rhombohedral Ba4TiTe2O12 (space group #166) was studied in HSE06, where its computed band gap equals 3.5 eV.
orthorhombic cadmium diphosphide (CdP2) (space group #33) was studied in HSE06, where its computed band gap equals 2.1 eV. Experimentally, CdP2 (P43212) has a band gap of 2.06 eV (single crystal, 300 K).
The (301) surface of ReCo8 (space group I4/mmm) was studied in r²SCAN, where its surface energy γ equals 2.4 J/m2.
Within r²SCAN, Y3BiO6 (space group Ia-3) is found to have a mass density of 6.14 g/cm^3, a ΔE vs. competing phases of 40 meV atom⁻¹ and a cohesive energy of the solid of 6.36 eV per atom.
cubic Li3La3Sb4 (space group #220) was studied in HSE06, where its computed minimum direct energy gap equals 0.58 eV and its bandgap calculated with spin–orbit coupling (SOC) equals 0.41 eV.
Within vdW-DF3-opt2, rhombohedral TlSbO3 (space group #148) is found to have a computed band gap of 2.4 eV.
Within r2SCAN+U, Ca3WO6 (space group R3) is found to have a magnetic moment per atom of 0.0 μB per atom.
Ni2GeSi3 (space group R-3m) was studied in r²SCAN, where its mass density equals 5.58 g/cm^3, its ΔE vs. competing phases equals 53 meV atom⁻¹, its cohesive energy of the solid equals 4.80 eV per atom and its Fermi-level density of states equals 0.26 per eV per atom.
Within HSE06, orthorhombic CuAlI4 (space group #23) is found to have an E_form of -0.7 eV per atom.
Within r²SCAN, a (01-12)-oriented surface of rhombohedral Pb16PdZr15O48 (space group #146) is found to have a surface energy γ of 0.9 J/m2.
rhombohedral AlTi2VO6 (space group #146) was studied in r²SCAN (remark: the magnetic order is undecided), where its site magnetic moment (max.) equals 1.91 μB.
A (010)-oriented surface of triclinic Ca5YWO5NF6 (space group #1) was studied in r2SCAN+rVV10, where its surface energy γ equals 0.9 J/m2.